| Formula | Symmetry | System | observed | Functional | Remark | Result |
|---|---|---|---|---|---|---|
| SrAl2O4 | P21/m | - | - | SevenNet-0 (machine-learned potential) | - | Voigt–Reuss–Hill shear modulus 74.90 GPa; E_Hill 190.0 GPa; largest normal-mode wavenumber at the simulation cell's Brillouin-zone center 654.5 cm⁻¹; polycrystalline Poisson's ratio ν (Hill average) 0.268; polycrystalline longitudinal sound velocity 7.453 km/s; polycrystalline transverse sound velocity 4.193 km/s |
| LaAl2B2 | No. 164 | fixed LaAl2C2 cell | - | PBEsol | - | ρλ along the c-axis 13.63 10⁻¹⁶ Ω m² |
| Si5C | No. 119 | +2.25% biaxial strain in (001), no Poisson relaxation | - | HSE06 | doubtful | calculated minimum direct band gap 0.284 eV |
| Au2CoSnS4 | No. 121 | - | - | r²SCAN | without LO-TO splitting | maximum zone-center phonon frequency (no LO-TO splitting) 350 cm⁻¹ |
| Cu3Ga | No. 221 | - | - | WC | - | electronic density of states near the Fermi level (within about 0.4 eV) 0.300 states/eV per atom |
| HfAl5 | No. 65 | +2% axial strain in the [001] direction | - | HSE06 | - | calculated E_gap 0.00 eV |
| Pt3IrSi2 | No. 8 | - | - | PBEsol | doubtful: it relaxed to a cell whose proportions differ from the given one's by over 8% | Debye temperature derived from elastic moduli 335.4 K |
| Pb5SnS2Te4 | No. 6 | (100) in-plane biaxial strain of -1.2% | - | r²SCAN | without LO-TO splitting | maximum zone-center phonon frequency (no LO-TO splitting) 180 cm⁻¹ |
| MnNi2SnN | P4/mmm | - | - | HSEsol | - | total magnetic moment per atom 0.55 μB/atom |
| Ti6Al3CN2 | No. 8 | - | - | PBEsol | - | electronic density of states near the Fermi level (within about 0.4 eV) 0.457 states/eV per atom; Voigt–Reuss–Hill shear modulus 120.3 GPa; E_Hill 287.2 GPa; largest normal-mode wavenumber at the simulation cell's Brillouin-zone center 694.9 cm⁻¹; mixing energy relative to Ti2AlN and Ti2AlC in the R3m structure -9.821 meV atom⁻¹; polycrystalline Poisson's ratio ν (Hill average) 0.194 |
| YPt2Zn3 | No. 65 | - | - | PBEsol | - | volume 16.7 Å³ per atom |
| Sc2Co3Ir3B4 | No. 65 | - | - | HSE06 | doubtful: it relaxed to a cell whose proportions differ from the given one's by over 8% | volume 11.5 Å³ per atom |
| YIn2GaN4 | No. 6 | - | - | PET-OMAD-S (machine-learned potential) | - | lowest Γ-point phonon frequency excluding acoustic modes (imaginary reported as negative) 79.79 cm⁻¹ |
| Ru3Al5 | No. 38 | fixed Ag3Al5 cell | - | PBEsol | - | electronic density of states near the Fermi level (within about 0.2 eV) 0.769 states/eV per atom |
| NaLiZnSe2 | No. 156 | - | - | PBEsol | doubtful | static dielectric constant ε0 10.7 |
| CaLa2Te3 | No. 164 | - | - | PBEsol | - | lowest Γ-point phonon frequency excluding acoustic modes (imaginary reported as negative) 73.22 cm⁻¹; ρab (phonon-limited, 300 K) 31.65 uOhm cm; phonon-limited resistivity along the c axis at room temperature 91.15 uOhm cm; e-ph coupling constant 0.301; electron mean free path (EMFP) at room temperature 6.603 nm |
| zinc-blende AlAs | F-43m | - | a = 5.662 Å (cubic), density = 3.73 g/cm³ (300 K) | r²SCAN | - | lattice parameter a 5.678 Å; mass per unit volume 3.697 g/cm3; average nearest-neighbour interatomic distance 2.459 Å; shortest Al nearest-neighbour distance 2.459 Å; distance from Al to its farthest first-shell neighbor 2.459 Å |
| TeS2 | No. 5 | 2 GPa | - | r2SCAN+rVV10 | - | distance from S to its farthest first-shell neighbor 2.075 Å; relative change in volume ΔV/V0 -9.630 % |
| Cu3SbTe4 | No. 12 | - | - | MACE-MPA-0 (machine-learned potential) | - | formation enthalpy -0.01 eV per atom |
| V2CO | No. 160 | - | - | PBEsol | - | ρ(300 K) 52.3 uOhm cm |
| GaAl3N4 | R3m | at 8 GPa | Al0.75Ga0.25N (alloy, wurtzite, P63mc): band gap = 5.25 eV (film, 300 K, deep-UV photoluminescence) | LDA | - | calculated E_gap 2.91 eV |
| BaYZn4 | No. 71 | fixed CaYZn4 cell | - | rev-vdW-DF2 | - | electronic density of states near the Fermi level (within about 0.2 eV) 0.840 states/eV per atom |
| GaAl3As2Sb2 | No. 115 | - | - | SCAN+rVV10 | - | calculated E_gap 1.05 eV |
| Cs2CoRhS4 | No. 44 | - | - | HSE06 | - | formation enthalpy -0.77 eV per atom |
| Eu2CdBi2 | No. 36 | - | - | TASK | - | total magnetic moment per atom 2.80 μB/atom |
| CaPd2PGe | No. 107 | - | - | HSE06 | doubtful: it includes the strain energy of another functional's geometry | formation enthalpy -0.89 eV per atom |
| Zr2Ir3Ga2 | R-3m | - | - | r²SCAN | - | lowest Γ-point phonon frequency excluding acoustic modes (imaginary reported as negative) 60.82 cm⁻¹ |
| Ti4GaN2S | P-6m2 | - | - | HSE06 | - | electronic density of states near the Fermi level (within about 0.2 eV) 0.393 states/eV per atom |
| SnSiGe2 | No. 42 | (010) in-plane biaxial strain of +4.5% | - | r²SCAN | - | volume 27.6 Å³ per atom |
| La2Ni2Ga | No. 71 | fixed Y2Ni2Ga cell | - | PBEsol+U | - | electronic density of states near the Fermi level (within about 0.2 eV) 0.720 states/eV per atom |
| Cs2K2BeSb2 | No. 166 | - | - | PBEsol | - | volume 44.4 Å³ per atom |
| TiVAl2 | No. 123 | - | - | MACE-MPA-0 (machine-learned potential) | - | formation enthalpy -0.30 eV per atom |